[PET-OMAD-S (machine-learned potential)] WV3Ta2 [R-3m, no. 166], -1% biaxial strain in the (11-20) plane: cell volume per atom = 15 Å³/atom
[TM] Nb4Mo [I4/m]: calculated energy band gap = 0.0 eV
[GGA-PBEsol] AgMgP [P4/nmm, no. 129] (remark: without LO-TO splitting): top zone-centre optical mode = 330 cm-1
[N12] AlYLa2O6 [I4/m, no. 87] (remark: doubtful): harmonic mean of the directional hole effective masses = 2.132 m_e
[CHGNet 0.3.0 (machine-learned potential)] Ni10Mg2As3P [C2, no. 5], +3% biaxial strain in the (010) plane: cell volume per atom = 13 Å³/atom
[r²SCAN] brookite titania [Pbca, no. 61], -0.75% biaxial strain in the (001) plane: longest Ti–X distance (X = first-shell neighbor) = 2.053 angstrom, strain perpendicular to the (001) plane = 0.750 %
[HSE] Bi2Ca4O [I4/mmm, no. 139], +4.5% biaxial strain in the (100) plane, other dimensions held: calculated lowest direct band-gap energy E_dir = 1.348 eV, E(ε) − E(0) = 33.80 meV per atom, ⟨σ∥⟩ (tension positive) = 4.186 GPa
[LDA] Li2BaGeS4 [P-42c, no. 112]: harmonic mean of the directional hole effective masses = 0.988 m_e
[rev-vdW-DF2] InS [P63/mmc]: harmonic mean of the directional hole effective masses = 0.230 m_e
[vdW-DF-C09] CaAg2Ge [Fm-3m, no. 225]: mean density of states in a window of roughly ±0.2 eV centred on EF = 0.216 states/eV per atom, mean Fermi speed = 8.528 10⁵ m/s, Hill-averaged shear modulus GH = 11.98 GPa, E_Hill = 34.08 GPa, stiffness matrix element C11 = 73.89 GPa, stiffness matrix element C12 = 72.75 GPa
[B3PW91] TlAg2RbSe2 [C2/m, no. 12] (remark: doubtful: it includes the strain energy of another functional's geometry): E − E(P-3m1 order, 25% unlike pairs) = 13.19 meV per atom
[PET-OMAD-S (machine-learned potential)] Ag2SrSi2 [I4/mmm, no. 139], -2% biaxial strain in the (001) plane: cell volume per atom = 19 Å³/atom [measured: unstrained Ag2SrSi2 (I4/mmm): volume = 20.11 Å³/atom (diffraction)]